{"formula": "Cs6OSe2", "sg": "P-3m1", "case": "at 1.5 GPa", "xc": "DFT-HSE06", "average volume per atom [Å³ per atom]": 36.3}
{"formula": "TiNiPb intermetallic", "sg": "F-43m, #216", "case": "constrained to the TiPtPb lattice", "xc": "SCAN+rVV10", "maximum local spin moment [μB]": 0.000}
{"formula": "Lu2NbVO8", "sg": "C2", "case": "at 4.5 GPa", "xc": "DFT-r2SCAN", "threshold energy for strong absorption (10 per micrometer) [eV]": 3.415, "reflectance at 589 nm [%]": 17.61, "589 nm refractive index": 2.446, "extinction coefficient k at 589 nm": 0.000, "193 nm refractive index": 2.305, "extinction coefficient k at 193 nm": 1.088}
{"formula": "YPb3", "sg": "Pm-3m", "xc": "GW (G0W0@PBE)", "remark": "doubtful", "density of states within about 0.2 eV of the Fermi energy [states/eV per atom]": 0.566, "average electron speed at the Fermi level [10⁵ m/s]": 5.689}
{"formula": "C4H12Br4FeP", "sg": "F-43m, #216", "case": "1.5 GPa", "xc": "rVV10", "hole effective mass (harmonic mean over directions) [m0]": 0.886, "maximum local spin moment [μB]": 3.648}
{"formula": "C30H18", "sg": "C2/c, #15", "case": "4 GPa", "xc": "HSE06+D3", "unit-cell parameter a [Å]": 20.92, "lattice constant b [Å]": 5.016, "c lattice constant [Å]": 15.74, "crystallographic density Dx [g/cm3]": 1.528, "⟨dNN⟩ [Å]": 1.144, "shortest H–X distance (X in the first shell) [Å]": 1.077, "experiment": "C30H18 (C2/c): a = 22.866, b = 5.357, c = 16.93 Å (296 K, X-ray diffraction, on the paper's own axes)"}
{"formula": "NbCoPtAl", "sg": "F-43m", "xc": "DFT-PBEsol", "ΔEf [eV per atom]": -0.46}
{"formula": "yttrium iron iridium silicide YFeIrSi2", "sg": "I-4m2, #119", "xc": "DFT-PBEsol", "lowest zone-centre optic mode frequency (negative when imaginary) [cm^-1]": 146.4}